GW (G0W0@PBE) run on rock-salt PbSe finished: calculated Eg (direct) = 0.666 eV [observed: smallest direct gap = 0.29 eV (rocksalt, 300 K, direct)]
r²SCAN run on tetragonal AgPbAs (space group P4₂/mmc) finished: density of states N(E) averaged over approximately EF ± 0.2 eV = 0.226 states/eV per atom
GFN1-xTB (tight binding) run on alpha-Sn, ε_[001] = +1.6%, uniaxial (remark: without LO-TO splitting) finished: highest phonon wavenumber at q = 0 (without LO–TO splitting) = 216 cm⁻¹ [observed: Sn (diamond cubic (alpha-Sn), Fd-3m): highest zone-centre phonon = 198 cm⁻¹ (film, 300 K, Raman spectroscopy)]
GGA-PBE run on tetragonal La₄InSnSi₄ (space group P4/m) finished: min. optical phonon freq. at Γ (imag. as negative) = 64.99 cm⁻¹
MACE-MPA-0 (machine-learned potential) run on orthorhombic Ti₄Hf₄CN₇ (space group Amm2) finished: atomic volume = 10.8 Å³ per atom
GGA-PBE run on rhombohedral NaYO₂ (space group R-3m) finished: E_form = -2.82 eV per atom
PET-MAD-S 1.6 (machine-learned potential) run on AlLi (space group P-6m2) (remark: without LO-TO splitting) finished: highest phonon wavenumber at q = 0 (without LO–TO splitting) = 422 cm⁻¹
WC run on monoclinic GeSi₂N₄ (space group P2₁/m) finished: calculated band gap = 3.71 eV
PBE0@PBE run on orthorhombic Ba₂PbO₄ (space group Pbam), fixed Sr₂PbO₄ cell finished: calculated Eg (direct) = 3.942 eV
LDA run on tetragonal TiCo₂Ni (space group P4/mmm), -1.6% biaxial strain parallel to (100) finished: density of states N(E) averaged over approximately EF ± 0.2 eV = 1.192 states/eV per atom, Fermi velocity averaged over the Fermi surface = 2.167 10⁵ m/s, spin polarisation near the Fermi level = -12.99 %, max. atomic spin moment ms = 0.571 Bohr magnetons
r2SCAN+rVV10 run on hexagonal Ta₂VC₃ (space group P-6) finished: E_form = -0.12 eV per atom
GGA-PBE run on rhombohedral AgAuCd₂As₂ (space group R3m) finished: density of states N(E) averaged over approximately EF ± 0.2 eV = 0.295 states/eV per atom
LDA run on orthorhombic Co₃Pd (space group Pmm2) finished: E_form = 0.09 eV per atom
GGA-PBE run on Na2MoO4 (space group Fd-3m) finished: calculated Eg (direct) = 4.354 eV [observed: optical gap = 4.57 eV (absorption edge from [F(R)hv]^2 plot, UV-Vis diffuse reflectance)]
GGA-PBEsol run on cubic Co (space group Im-3m) finished: density of states N(E) averaged over approximately EF ± 0.2 eV = 1.480 states/eV per atom, Fermi velocity averaged over the Fermi surface = 3.205 10⁵ m/s, spin polarisation near the Fermi level = -80.81 %, max. atomic spin moment ms = 1.830 Bohr magnetons [observed: Co (Im-3m): ordered moment = 1.7 μB (film, for Co)]
GGA-PBE run on trigonal ordered HgS₀.₅Te₀.₅ (space group P3m1) (remark: without LO-TO splitting) finished: highest phonon wavenumber at q = 0 (without LO–TO splitting) = 217 cm⁻¹
rSCAN run on cubic ordered GaP₀.₂₅As₀.₇₅ (space group P-43m) finished: atomic volume = 22.3 Å³ per atom
GGA-PBEsol run on orthorhombic IrNi₅Cu₂Al₈ (space group Cmmm), ε_[100] = -1.2%, uniaxial finished: maximum first-shell Ni–neighbour separation r_max = 2.523 angstrom, mean transverse normal strain = 0.497 %
GGA-PBE run on Pd (space group Fm-3m) finished: mass density = 11.54 g cm⁻³, mean distance to the closest neighbouring atom = 2.788 angstrom, cell length a = 3.942 angstrom, ⟨dNN⟩ (Pd site, 12-fold coordination) = 2.788 angstrom [observed: density = 12 g/cm³ (cubic, 293 K), a = 3.89 Å (fcc, 298 K)]
GGA-PBEsol run on orthorhombic Pb₂TiSnO₆ (space group Pmm2), +1% biaxial strain parallel to (100) finished: average electron effective mass = 0.59 m0
MACE-MPA-0 (machine-learned potential) run on Ga4C (space group R-3m) finished: C44 = 17.40 GPa, Poisson's ratio (Voigt–Reuss–Hill average) = 0.319, speed of sound (longitudinal, polycrystalline) = 3.523 km s⁻¹, transverse sound velocity vt of the polycrystalline aggregate = 1.815 km s⁻¹, elastic Debye temperature θD = 225.1 K
vdW-DF-C09 run on orthorhombic Ag₆AlSb (space group Pmm2), ε_[010] = +2%, uniaxial finished: density of states N(E) averaged over approximately EF ± 0.2 eV = 0.276 states/eV per atom
GGA-PBE run on R8 Ge finished: speed of sound (longitudinal, polycrystalline) = 4.402 km s⁻¹, transverse sound velocity vt of the polycrystalline aggregate = 2.658 km s⁻¹, elastic Debye temperature θD = 314.0 K [observed: Ge (Fd-3m): longitudinal speed of sound = 5.32 km/s; Ge (cubic, Fd-3m): transverse speed of sound = 3.207 km/s (0 K); Ge (diamond, Fd-3m): Debye temperature = 370 K (0 K)]
GGA-PBE run on cubic WRu₂ (space group Fd-3m) finished: calculated band gap = 0.00 eV